First-principles data

DFT (PBEsol) gives PbSb2O6-type calcium metaantimonate (space group P-31m) ((10-10)-plane biaxial strain: +2.4%, cell clamped out of plane) an effective mass of electrons of 0.39 mₑ.
HSE06 hybrid DFT predicts that Al2GaN3 (space group P6_3mc) has a calculated VBM–CBM gap of 4.5 eV. As measured, Al2GaN3 (alloy, P63mc) has a band gap of 4.87 eV (film, optical transmittance and reflectance).
r2SCAN+rVV10 predicts that BiPbSbSe4 (space group R3m) has a mean atomic volume of 28 Å3/atom.
DFT (PBEsol) predicts that CdZnSSe (space group P3m1) (-1.6% uniaxial strain along [0001]) has a strain energy of 1.875 meV per atom and a uniaxial stress (+ tensile, − compressive) of -1.472 GPa.
DFT (PBE) gives 2H-Si0.5Ge0.5 (uniaxial strain ε = -1% along [1-100]) a mean atomic volume of 22 Å3/atom.
SCAN predicts that elemental rhodium has a K0 of 296 GPa. Measurements on Rh (Fm-3m) find a bulk modulus of 276 GPa (fcc).
DFT (PBEsol) predicts that Sc2YN3 (space group C2/m) has a total-energy difference E − E(ordered Immm) of -5.736 meV per atom.
PW91 gives Bi2Cd2O7 (space group C2/m) a calculated VBM–CBM gap of 0.0 eV.
DFT (PBE) gives Mo2Hf4BN (space group P-3m1) an E_f of -0.3 eV atom⁻¹.
DFT (PBEsol) gives AlGaNSb (space group R3m) a mean atomic volume of 17 Å3/atom.
HSEsol gives zinc-blende CdSe (space group F-43m) a calculated minimum vertical band gap of 1.420 eV. When it is measured, the band gap is 1.7 eV (sphalerite, 300 K, direct).
DFT (PBE) gives SnPb (space group R-3m) a lowest zone-centre optic mode frequency (negative when imaginary) of 31.36 cm-1.
SevenNet-0+D3(BJ) (machine-learned potential) predicts that RbKMnF4 (space group I4mm) (-1.5% biaxial strain in the (100) plane) has a strain energy of 2.119 meV per atom and a half-trace of the in-plane stress tensor (compression negative) of -1.334 GPa.
vdW-DF-cx gives AlAgPCl (space group R3m) a mean atomic volume of 19 Å3/atom.
DFT (PBEsol) predicts that a 2D sheet of ordered In0.5Ga0.5Se (+0.75% in-plane biaxial strain) has an average nearest-neighbor distance of 2.561 Å, a vertical distance between the top and bottom atoms of 5.066 Å, a minimum distance from Se to its nearest neighbors of 2.513 Å and a longest Se–neighbour distance in the first coordination sphere of 2.614 Å.
r2SCAN meta-GGA predicts that VTiO4 (space group P2_1/c) ((001)-plane biaxial strain: +1.5%, cell clamped out of plane) (remark: doubtful) has a density of states within about 0.4 eV of the Fermi energy of 0.342 states/eV per atom and a spin polarization ratio near the Fermi energy of 97.98 %.
DFT (PBEsol) predicts that Al4Ni3Pt (space group Cmmm) (strained +1.5% in shear between [001] and [010]) has an average nearest-neighbor distance of 2.491 Å, a minimum distance from Al to its nearest neighbors of 2.472 Å and a longest Al–neighbour distance in the first coordination sphere of 3.102 Å.
GLLB-SC predicts that Ge2SiN4 (space group Cc) (+3% (100) biaxial strain) has a calculated minimum vertical band gap of 3.620 eV.
DFT-LDA predicts that VTi2HfS8 (space group P2/m) has a magnetic moment per atom of 0.1 Bohr magnetons per atom.
PET-OMAD-S (machine-learned potential) gives ordered CsAuBr1.5Cl1.5 (space group Fmm2) a mean atomic volume of 31 Å3/atom.
HSE06@PBE predicts that NbTaO5 (space group Pm) (+2% (001) biaxial strain) has a calculated VBM–CBM gap of 3.4 eV.
AM05 gives Mg2SrN2 (space group P4mm) ([100] axis strained by -1.5%, remaining dimensions unchanged) an effective mass of electrons of 0.22 mₑ.
revPBE gives barium silicide (space group P6/mmm) a density of states within about 0.2 eV of the Fermi energy of 0.592 states/eV per atom.
PET-OMat-S (machine-learned potential) gives ordered Zn0.25Hg0.75Se0.25Te0.75 (space group P4/mmm) an E_f of 0.0 eV atom⁻¹.